DFT (r2SCAN) run on zirconium silicon sulfide [#129] finished: average volume per atom = 17.1 Å^3/atom; vs lab value: volume 16.95 Å³/atom (diffraction)
DFT-PBE run on HfTi3N2 [Amm2], (010) surface, 13.9 Å film finished: vacuum work function = 3.56 eV
vdW-DF-C09 run on Cd2AsP3 [C2], neutral As-on-Cd antisite, 24-atom cell, from the pure elements (remark: doubtful: it includes the strain energy of another functional's geometry) finished: ΔE_f = 1.73 eV
PBE0@PBE run on ordered ZnS₀.₅Se₀.₅ [#8], (010) surface, thickness t = 3.9 Å finished: calculated band gap = 4.76 eV
GFN1-xTB (tight binding) run on B3 silver bromide finished: Voigt–Reuss–Hill shear modulus = 5.60 GPa, modulus of elasticity (Hill average) = 16.00 GPa, elastic constant C11 = 42.13 GPa, elastic constant C12 = 35.28 GPa, elastic constant C44 = 7.78 GPa, Hill-averaged Poisson ratio = 0.429; vs lab value: AgBr (Fm-3m): shear modulus 8.7 GPa (treated as isotropic solid), Young's modulus 25.3 GPa, Poisson's ratio 0.401 (isotropic-solid value)
DFT-PBE run on TiNb₂TaAl₈ [#8] finished: average DOS within approximately ±0.4 eV of the Fermi level = 0.436 states/eV per atom
DFT-PBE run on lutetium tantalate [#13], (001) surface, thickness t = 10.5 Å finished: mean nearest-neighbour (NN) spacing = 1.952 Å, slab thickness between the outermost nuclei = 9.650 Å, shortest interatomic contact = 1.838 Å
rev-vdW-DF2 run on TaMoS2Se2 [P-6m2], As substituting for Se, 1 in 8 finished: energy of substitution = 1.55 eV